Pt2BiSb (space group P-6m2, #187) by r2SCAN => ΔE_f -0.34 eV/atom
SmPdCu4 (space group R3m) by r2SCAN => ΔE_f -0.29 eV/atom
delafossite CuScO2 (space group R-3m, #166) by r2SCAN => theoretical VBM–CBM gap 2.47 eV; vs measured: optical gap 3.88 eV (3-layer polytype, powder, UV-vis absorption spectra)
KNaO (space group P4/nmm, #129) by HSE06 => theoretical VBM–CBM gap 3.95 eV
RbYZnSe3 (space group Cmcm, #63) by r2SCAN => ΔE_f -1.65 eV/atom
HgTh(AsO4)2 (space group I-4m2), (100) surface by r2SCAN+rVV10 => semilocal IP 7.72 eV, depth of the conduction band minimum below the vacuum level in semilocal DFT 5.03 eV
Hf2Nb3C4 (space group C2/m, #12) by r2SCAN => crystal density 9.76 g/cm^3, cohesive energy per atom 7.77 eV/atom, DOS at the Fermi level 0.32 per eV per atom
CdBeSiTe4 (space group I-4, #82) by HSE06+D3 => atomic volume 27.9 Å3/atom
GeMe2(SMe)(OMe), 200 °C by B3LYP-D3(BJ) => energy of the transition state on the oxide 0.45 eV, reaction energy on the oxide surface -0.25 eV
(1 0 1) SrNiGe surface (space group Pnma, #62), non-spin-polarized by r2SCAN => work function Φ 2.25 eV
NbTc2As (space group Fm-3m, #225) by r2SCAN => atomic volume 14.9 Å3/atom
GaN with 30% AlN, doped with 10^16.8 cm⁻³ Mg, grown at 1000 °C with anion share 1 by VASP (PBEsol with hybrid band edges) => acceptor energy level 0.736 eV